DFT results

Compound	Space group	System	Functional	Remark	Result	measured
tetragonal NiCu2Pt	P4/mmm	-	PET-OMat-S (machine-learned potential)	-	average volume per atom 13 Å³ per atom	-
tetragonal TaNb2Pd3	P4/mmm	-	MACE-MPA-0 (machine-learned potential)	without LO-TO splitting	maximum zone-center phonon frequency (no LO-TO splitting) 195 cm-1	-
monoclinic Zn3SSeTe	Cm	+3.38% shear strain between [001] and [010]	r2SCAN	-	ΔE vs. the undeformed cell 3.397 meV atom⁻¹; shearing stress (τ) 1.376 GPa	-
tetragonal AgCd2AlTe4	I-42m	-	LDA	doubtful: it includes the strain energy of another functional's geometry	formation energy -0.3 eV/atom	-
orthorhombic TaV3Mo4	Pmmm	-	PET-OMat-S (machine-learned potential)	-	formation energy -0.1 eV/atom	-
trigonal Li3LuAs2	P-3m1	-	PBEsol	without LO-TO splitting	maximum zone-center phonon frequency (no LO-TO splitting) 464 cm-1	-
tetragonal Mg3BN3	P4/mmm	+1.2% uniaxial strain along [001]	PBEsol	-	average volume per atom 11 Å³ per atom	unstrained Mg3BN3 (P63/mmc): volume 12.46 Å³/atom (diffraction)
NaGaSbH	P3m1	-	TASK	-	average electron effective mass 0.26 mₑ	-
hexagonal Ta4SiC2As	P-6m2	-	LDA	-	average volume per atom 13 Å³ per atom	-
CsLiS	P-6m2	-	r2SCAN	doubtful	directionally averaged hole effective mass (harmonic mean) 1.448 mₑ	-
RbBrF6	R-3m	-	LDA	-	average volume per atom 14 Å³ per atom	-
tetragonal Sr2SbH	P4/nmm	-	LDA	-	directionally averaged hole effective mass (harmonic mean) 0.511 mₑ	-
tetragonal ordered Ba0.5Sr1.5CuO2Se	I4mm	-	PBEsol	-	average volume per atom 18 Å³ per atom	-
hexagonal LiTiNO	P-6m2	-	PET-MAD-S 1.6 (machine-learned potential)	-	average volume per atom 10 Å³ per atom	-
W2TaMo3	P4mm	-	HSE06	-	density of states N(E) averaged over approximately E_F ± 0.2 eV 0.366 states/eV per atom; G_Hill 136.2 GPa; Young's modulus E in the Hill approximation 353.3 GPa; elastic tensor component C11 526.3 GPa; elastic tensor component C12 177.2 GPa; elastic tensor component C13 173.8 GPa	-
cubic CoPSe	P2_13	-	PET-OMat-S (machine-learned potential)	without LO-TO splitting	maximum zone-center phonon frequency (no LO-TO splitting) 407 cm-1	-
rhombohedral ZrOHI	R-3m	-	PET-OMAD-S+D3(BJ) (machine-learned potential)	-	minimum optical phonon frequency ω_min at the Γ point (imaginary modes negative) 58.07 cm-1	-
Ni7Ag	Fm-3m	on the lattice of Pd7Ag	HSE06	-	minimum optical phonon frequency ω_min at the Γ point (imaginary modes negative) 70.31 cm-1	-
rhombohedral Ba3WO6	R-3	-	HSE06	-	formation energy -2.7 eV/atom	-
Heusler FeCo2Ge	Fm-3m	-	HISS	-	average volume per atom 12 Å³ per atom	-
hexagonal Nb3CoAl3Si2	P-62m	-	r2SCAN+rVV10	-	average volume per atom 15 Å³ per atom	-
rhombohedral SnZnSe2	R3m	-	PET-OMat-S+D3(BJ) (machine-learned potential)	-	formation energy -0.4 eV/atom	-
monoclinic BaIr2Cu	Cm	-	HISS	-	computed band gap 0.0 eV	-
rhombohedral RbLi2AsBr6	R-3	-	LDA	-	average electron effective mass 1.12 mₑ	-
tetragonal Hf2Si	I4/mcm	+2% uniaxial strain along [110], other dimensions held	PBEsol	without LO-TO splitting	maximum zone-center phonon frequency (no LO-TO splitting) 348 cm-1	-
tetragonal Ca2SeH2	I4/mmm	-	AFQMC	-	cohesive energy of the solid 3.439 eV/atom	-
HfNb2Ni6Ga3	Immm	-	PBEsol	-	formation energy -0.5 eV/atom	-
tetragonal Zr4NiGa	I422	-	PBEsol	-	density of states N(E) averaged over approximately E_F ± 0.2 eV 1.125 states/eV per atom; G_Hill 24.16 GPa; Young's modulus E in the Hill approximation 67.98 GPa; elastic tensor component C11 175.0 GPa; elastic tensor component C12 99.41 GPa; elastic tensor component C13 100.5 GPa	-
orthorhombic Ga4NP2As	Pmm2	-	r2SCAN	-	crystal density 4.887 g/cc; mean distance to the closest neighbouring atom 2.250 angstrom; unit-cell parameter a 3.740 angstrom; unit-cell parameter b 3.740 angstrom; lattice parameter c 10.44 angstrom; average nearest-neighbor distance at the 4-coordinate As site 2.388 angstrom	-
SrCaCdTeO6	Cm	-	HSEsol+SOC	-	minimum optical phonon frequency ω_min at the Γ point (imaginary modes negative) 39.72 cm-1	-
monoclinic CaZnP	C2/m	+2% uniaxial strain along [010]	r2SCAN	-	ΔE vs. the undeformed cell 2.003 meV atom⁻¹; axial stress under uniaxial loading (tensile positive) 1.479 GPa	-
cubic MgLu3O	Pm-3m	-	rev-vdW-DF2	-	average volume per atom 21 Å³ per atom	-